DFT results

When c-BN (P = 3 GPa) is calculated with PBEsol0, the computed energy band gap is 6.54 eV. When BN (cubic, F-43m) at ambient pressure is measured, the band gap is 6.4 eV. When BaPbF4 (P4/nmm) is calculated with LDA, the computed energy band gap is 3.97 eV. When a 2D form of SnZrS2Se2 is calculated with HSE06, the computed energy band gap is 0.63 eV. When Si2GeO6 (C222, #21) (P = 5 GPa) is calculated with HSE06@PBE, the computed energy band gap is 6.83 eV. When GaInNAs (P3m1, #156) (under biaxial strain of +0.5% in the (11-20) plane) is calculated with r2SCAN, the computed energy band gap is 0.00 eV. We ran PBE+D3(BJ) on ZnGaInO4 (R3m, #160) (ε_[11-20] = -1%, uniaxial) and found that its computed energy band gap is 1.33 eV. In experiments on unstrained ZnGaInO4 (R-3m), the band gap is 3.27 eV (powder, optical gap). We ran HSE06@PBE on HfSi2O6 (C222, #21) and found that its computed energy band gap is 6.70 eV. We ran PBEsol on InY5N6 (C2/m, #12) (lattice parameters set to Sc5InN6 values) and found that its computed energy band gap is 0.44 eV. We ran PBEsol on WSr3O6 (R-3, #148) (lattice parameters set to Ca3WO6 values) and found that its computed energy band gap is 3.48 eV. When Ge4SSe2Te (Pm) (+1% biaxial strain in the (001) plane, other dimensions held) is calculated with GLLB-SC, the computed energy band gap is 1.26 eV. We ran AM05 on MnN (P63mc, #186) and found that its computed energy band gap is 0.00 eV. We ran HSE06@PBE on ordered AlP0.5Sb0.5 (P3m1, #156) (ε_[11-20] = -2%, uniaxial) and found that its computed energy band gap is 0.80 eV. We ran rev-vdW-DF2 on GeIn2S2Te2 (R3m, #160) (lattice parameters set to GeAs2S2Te2 values) and found that its computed energy band gap is 0.00 eV. We ran PBE on CuAgAs2S2 (Pmn21, #31) (under biaxial strain of -0.5% in the (001) plane) and found that its computed energy band gap is 0.00 eV. When wurtzite CdTe is calculated with HSE06@PBE, the computed energy band gap is 1.29 eV. When CdTe (P63mc) is measured, the band gap is 1.47 eV (film, UV-Vis absorption). We ran PBEsol on Al2Cr3TiC2 (P3m1, #156) (ε_[11-20] = +3%, uniaxial) and found that its computed energy band gap is 0.00 eV. When ordered Mg0.25Zn0.75O (Cm, #8) is calculated with HSE06@PBE, the computed energy band gap is 3.00 eV. Measurements on Mg0.25Zn0.75O (alloy, wurtzite, P63mc) find a band gap of 3.8 eV (film, 300 K, optical absorption). When hexagonal Y2O3 (P-3m1, #164) (under biaxial strain of +1% in the (0001) plane) is calculated with rSCAN, the computed energy band gap is 4.56 eV. Experiment gives unstrained Y2O3 (Ia-3) a band gap of 5.7 eV. We ran PBEsol on In3Ni2 (P-3m1, #164) (+1.5% equibiaxial strain in (11-20), other strain components zero) and found that its computed energy band gap is 0.00 eV. We ran r2SCAN on KGdMo2O6 (P4/mmm) and found that its computed energy band gap is 0.00 eV. When ordered GaTe0.25Se0.5S0.25 (P3m1, #156) is calculated with PBE+D3(BJ), the computed energy band gap is 0.38 eV. We ran B3LYP on Ti2SnBaO7 (Imma, #74) and found that its computed energy band gap is 2.98 eV. We ran WC on ordered GaP0.5As0.5 (P3m1, #156) and found that its computed energy band gap is 0.60 eV. In experiments on GaP0.5As0.5 (alloy, F-43m), the band gap is 2.05 eV. When RbCsFCl (P4/mmm, #123) is calculated with GW (G0W0 from PBEsol), the computed energy band gap is 7.48 eV. We ran GFN1-xTB (tight binding) on a sheet of TiMo3S6Se2 (+2% biaxial strain in its plane) (remark: doubtful: the gap is so narrow that the bands may be crossed or inverted) and found that its computed energy band gap is 0.07 eV. We ran rev-vdW-DF2 on Zn5Ge3O8 (Cm, #8) (P = 1 GPa) and found that its computed energy band gap is 0.28 eV. We ran HSE06 on MoSSe (P-6m2, #187) (under biaxial strain of +1.6% in the (0001) plane) and found that its computed energy band gap is 0.71 eV. Experimentally, MoSSe (P3m1) has an optical gap of 1.68 eV (film, 1 layer, photoluminescence). When Al2LuLaO6 (Fm-3m, #225) is calculated with WC, the computed energy band gap is 3.22 eV. When SnNb2O6 (R3) is calculated with HSE06@PBE, the computed energy band gap is 3.58 eV. Experimentally, SnNb2O6 (C2/c) has a band gap of 2.4 eV. We ran SCAN on PbSiGe6 (Amm2) (+1.6% uniaxial strain along [010], other dimensions held) and found that its computed energy band gap is 0.00 eV. When ZrMg4N4 (P-43m, #215) (under biaxial strain of +0.5% in the (001) plane) is calculated with PBE0@PBE, the computed energy band gap is 4.17 eV. When ZrSiO4 (Cmmm) is calculated with r2SCAN, the computed energy band gap is 1.93 eV. As measured, ZrSiO4 (body-centred tetragonal, I41/amd) has a band gap of 6.5 eV (approximate).